orthorhombic W2CuAl in Pmmm, #47 was studied in BEEF-vdW, where its frequency of the lowest Γ-point optical mode (negative values denote imaginary frequencies) equals -37.19 cm-1.
tetragonal Sr4SSe3 in P4/mmm, #123 was studied in GLLB-SC, where its hole eff. mass (directional harmonic avg.) equals 0.580 m₀.
rhombohedral MgCr2SnO6 in R3, #146 was studied in PBEsol+DMFT, where its largest screened d-shell local moment in the paramagnetic phase equals 2.934 μB and its largest unscreened (instantaneous) d-shell local moment equals 3.069 μB.
Within r²SCAN, CsAlSe3 in Cc (+1.6% biaxial strain in the (001) plane, other dimensions held) is found to have a computed lowest direct bandgap of 2.215 eV.
orthorhombic MgIr3 in Imm2, #44 was studied in HSE, where its atomic volume equals 14.2 Å³/atom.
Within r²SCAN, tetragonal InGa3N4 in P-4m2, #115 is found to have a crystal density of 6.393 g/cm3, an avg. NN distance rNN of 1.981 Å, a unit cell dimension a of 3.258 Å, a length of lattice vector c of 9.301 Å and an average N-site bond length (4 nearest neighbors) of 2.004 Å.
Within r²SCAN, Ga3N2As in Imm2 is found to have an atomic volume of 14.5 Å³/atom.
Within r²SCAN, hexagonal magnesium silver antimonide in P6_3mc, #186 is found to have an atomic volume of 22.6 Å³/atom. When MgAgSb (I-4c2) is measured, the volume is 22.27 Å³/atom (diffraction).